Simulation summary

Task: estimate the DFT-PBEsol result for In4Al3P5As2 (Cm).
Answer: calculated widest DOS gap near the Fermi level EF 0.843 eV and calculated HOMO-LUMO gap 0.843 eV

Task: estimate the PBE0 result for Sr2H3I (P-3m1).
Answer: calculated widest DOS gap near the Fermi level EF 3.692 eV and calculated HOMO-LUMO gap 3.692 eV

Task: estimate the HSE06@PBE result for a nitrogen substitutional on oxygen (N_O) (site 2 of 3) in MgSiO3 (C2/m) (1 in every 18 substituted).
Answer: calculated widest DOS gap near the Fermi level EF 3.248 eV, calculated HOMO-LUMO gap 2.541 eV, total spin moment per cell 1 μ_B and maximum local spin moment 0.271 μ_B
When undoped MgSiO3 (enstatite, Pbca) is measured, the band gap is 8.8 eV (300 K, normal-incidence specular reflectance).

Q: What does r²SCAN+rVV10 give for Zr2SSe3 (Cm)?
A: The calculated widest DOS gap near the Fermi level EF is 0.708 eV and the calculated HOMO-LUMO gap is 0.708 eV.

Q: What does DFT-PBE give for a copper substitutional on cadmium (Cu_Cd) (site 2 of 2) in Zn2CdSe3 (P3m1) (1 in every 6 substituted) (remark: doubtful: the moment doesn't fit the electron count, so bands are partly filled on this k-mesh)?
A: The calculated widest DOS gap near the Fermi level EF is 0.535 eV and the calculated HOMO-LUMO gap is 0.000 eV.

Task: estimate the DFT (LDA) result for a sulfur substitutional on nitrogen (S_N) (site 2 of 4) in α-Si3N4 (1 in every 16 substituted).
Answer: calculated widest DOS gap near the Fermi level EF 2.944 eV and calculated HOMO-LUMO gap 0.000 eV
As measured, undoped Si3N4 (P31c) has an optical gap of 5.6 eV (powder, diffuse reflectance edge).

Task: estimate the PBE+D3(BJ) result for a neutral zinc monovacancy (V_Zn) in 3R-In2ZnS4 (28-atom simulation cell).
Answer: calculated widest DOS gap near the Fermi level EF 0.263 eV and calculated HOMO-LUMO gap 0.263 eV
Experimentally, undoped In2ZnS4 (R3m) has a band gap of 2.99 eV (single crystal, 91 K, optical absorption).

Q: What does HSE06+D3(BJ) give for an oxygen substitutional on chlorine (O_Cl) in ordered KCl0.5Br0.5 (R-3m) (1 in every 7 substituted) (remark: doubtful)?
A: The calculated widest DOS gap near the Fermi level EF is 3.568 eV.

Q: What does HSE06@PBE give for AlIn2N3 (P3m1)?
A: The calculated widest DOS gap near the Fermi level EF is 1.336 eV and the calculated HOMO-LUMO gap is 1.336 eV.

Task: estimate the DFT-PBE result for Ti3N2O3 (Cm).
Answer: calculated widest DOS gap near the Fermi level EF 1.596 eV and calculated HOMO-LUMO gap 1.596 eV

Task: estimate the DFT-PBEsol result for a fluorine substitutional on oxygen (F_O) (next to 2 Ti) in TiSiN2O (Cm) (25% F doping).
Answer: calculated widest DOS gap near the Fermi level EF 2.025 eV and calculated HOMO-LUMO gap 0.000 eV

Q: What does PBE0@PBE give for a neutral gallium antisite on the indium site (Ga_In) (site 2 of 4) in AlGaIn4P6 (P1) (36-atom simulation cell)?
A: The calculated widest DOS gap near the Fermi level EF is 2.610 eV and the calculated HOMO-LUMO gap is 2.610 eV.

Q: What does DFT-PBE give for Ga2InP3 (Imm2) (with -1% equibiaxial strain parallel to (001) in the ordered crystal's frame)?
A: The calculated widest DOS gap near the Fermi level EF is 1.329 eV and the calculated HOMO-LUMO gap is 1.329 eV.

Q: What does revPBE+D3(BJ) give for a neutral tellurium monovacancy (V_Te) in hexagonal CdTe (36-atom simulation cell)?
A: The calculated widest DOS gap near the Fermi level EF is 1.095 eV and the calculated HOMO-LUMO gap is 1.095 eV.
In the lab, CdTe (P63mc) shows a band gap of 1.47 eV (film, UV-Vis absorption).

Q: What does DFT-PBEsol give for ordered AlAs0.5Sb0.5 (P3m1)?
A: The calculated widest DOS gap near the Fermi level EF is 0.204 eV and the calculated HOMO-LUMO gap is 0.204 eV.

Task: estimate the DFT-PBE result for a gallium substitutional on silicon (Ga_Si) (site 8 of 8) in GeSi2 (Cm) (1 in every 16 substituted).
Answer: calculated widest DOS gap near the Fermi level EF 0.353 eV and calculated HOMO-LUMO gap 0.000 eV

Q: What does hybrid DFT (HSE06) give for a neutral tellurium antisite on the selenium site (Te_Se) in a sheet of WSeTe (36-atom simulation cell)?
A: The calculated widest DOS gap near the Fermi level EF is 1.873 eV and the calculated HOMO-LUMO gap is 1.873 eV.

Task: estimate the HSE06@PBE result for a neutral tin antisite on the zinc site (Sn_Zn) in Sn2ZnMgO6 (R3) (40-atom simulation cell).
Answer: calculated widest DOS gap near the Fermi level EF 2.836 eV and calculated HOMO-LUMO gap 1.314 eV

Task: estimate the HSE06@PBE result for a phosphorus substitutional on oxygen (P_O) (site 7 of 8) in ordered Sn0.5Si0.5O2 (P21) (1 in every 16 substituted).
Answer: calculated widest DOS gap near the Fermi level EF 2.523 eV, calculated HOMO-LUMO gap 2.523 eV, total spin moment per cell 1 μ_B and maximum local spin moment 0.315 μ_B

Task: estimate the hybrid DFT (HSE06) result for a neutral O vacancy (next to 4 Zn) in MgZnO2 (P3m1) (32-atom cell).
Answer: calculated widest DOS gap near the Fermi level EF 3.130 eV and calculated HOMO-LUMO gap 3.130 eV
When Mg0.5Zn0.5O (alloy) is measured, the band gap is 4.5 eV (film, metastable solid solution).

Task: estimate the DFT (LDA) result for a neutral aluminum monovacancy (V_Al) (next to 1 As and 3 P) in Al2GaPAs2 (P3m1) (24-atom simulation cell).
Answer: calculated widest DOS gap near the Fermi level EF 1.252 eV and calculated HOMO-LUMO gap 0.000 eV

Task: estimate the HSE06@PBE result for W4SSe7 (P3m1).
Answer: calculated widest DOS gap near the Fermi level EF 1.181 eV and calculated HOMO-LUMO gap 1.181 eV

Task: estimate the r²SCAN+D4 result for AlGaBAs3 (P3m1).
Answer: calculated widest DOS gap near the Fermi level EF 0.568 eV and calculated HOMO-LUMO gap 0.568 eV

Task: estimate the MS2 result for a phosphorus substitutional on nitrogen (P_N) (site 2 of 4) in Ga5InN6 (R3) (1 in every 12 substituted).
Answer: calculated widest DOS gap near the Fermi level EF 1.241 eV and calculated HOMO-LUMO gap 1.241 eV